Calculated properties

[GGA-PBE] Pb2NbZrO6 (space group Fm-3m, no. 225), under uniaxial strain of +1.5% in the [110] direction, other dimensions fixed: mean distance to the nearest neighbour = 2.197 Å, shortest distance from Nb to its first shell of neighbours = 2.024 Å, longest distance from Nb to its first shell of neighbours = 2.041 Å
[MACE-MPA-0 (machine-learned potential)] YFe2B2 (space group I4/mmm, no. 139), (100) biaxial strain, ε∥ = -4.5%, ε⊥ = 0: energy relative to the unstrained cell = 54.17 meV/atom, mean in-plane stress, positive in tension = -14.46 GPa
[r2SCAN meta-GGA] SrCaAsI (space group Pmm2), +0.5% biaxial strain in the (001) plane: lattice constant a = 4.910 Å, lattice constant b = 5.003 Å, lattice constant c = 7.288 Å, density = 3.056 g/cm³, mean distance to the nearest neighbour = 2.949 Å, shortest distance from Ca to its first shell of neighbours = 2.797 Å
[SevenNet-l3i5 (machine-learned potential)] lutetium niobate (space group P21, no. 4): volume = 12.0 Å³/atom
[GGA-PBE] Bi2RuFeO6 (space group R3), -1.2% biaxial strain in the (0001) plane (remark: not the ground state): lattice constant a = 5.595 Å, lattice constant c = 14.12 Å, density = 8.734 g/cm³, mean distance to the nearest neighbour = 2.078 Å, shortest distance from Fe to its first shell of neighbours = 1.972 Å, longest distance from Fe to its first shell of neighbours = 2.175 Å
[GGA-PBE] Sn (space group Fm-3m): volume = 28.0 Å³/atom [measured: Sn (I41/amd): volume = 27.05 Å³/atom (diffraction)]
[PET-OMAD-S (machine-learned potential)] ordered ZnSe0.5Te0.5 (space group R-3m, no. 166): elastic constant C44 = 33.94 GPa, Poisson's ratio (Hill average) = 0.318, longitudinal speed of sound in a polycrystal = 3.807 km/s, transverse speed of sound in a polycrystal = 1.967 km/s, elastic Debye temperature = 239.8 K
[GGA-PBE] SnGe3Si2N8 (space group Pm, no. 6), under uniaxial strain of +1.5% in the [100] direction, other dimensions fixed: calculated band gap = 1.83 eV
[LAK] GaAlNAs (space group P3m1, no. 156), under biaxial strain of -3% in the (0001) plane (remark: doubtful: it includes the strain energy of another functional's geometry): energy relative to the unstrained cell = 37.99 meV/atom
[MACE-MPA-0+D3(BJ) (machine-learned potential)] Y3GaO6 (space group Cmc21, no. 36), +1% [001] uniaxial strain: volume = 13.5 Å³/atom
[SCAN] Cs2Pb2Br3I3 (space group Pmmm, no. 47): hole mass (harmonic mean over directions) = 0.171 m_e
[PET-OMat-S (machine-learned potential)] PtPd3Ge4 (space group Pm): formation energy = -0.46 eV/atom
[r2SCAN meta-GGA] ordered SnSe0.8Te0.2 (space group C2/m, no. 12), under an applied pressure of 0.5 GPa: lattice constant a = 14.21 Å, lattice constant b = 4.294 Å, lattice constant c = 10.52 Å, density = 6.163 g/cm³, mean distance to the nearest neighbour = 2.978 Å, mean distance from the Sn site to its 6 nearest neighbours = 3.036 Å
[GGA-PBEsol] CsRbMnHgF6 (space group P4/nmm, no. 129): volume = 19.4 Å³/atom
[r2SCAN+D3(BJ)] 1T-tin diselenide (space group P-3m1, no. 164): calculated band gap = 0.92 eV [measured: band gap = 0.97 eV (CdI2 type, single crystal, 300 K, indirect, forbidden transitions, optical absorption edge)]
[GFN1-xTB (tight binding)] Ga2AlP2As (space group P3m1): lowest optical phonon at the zone centre (negative if imaginary) = 56.77 cm⁻¹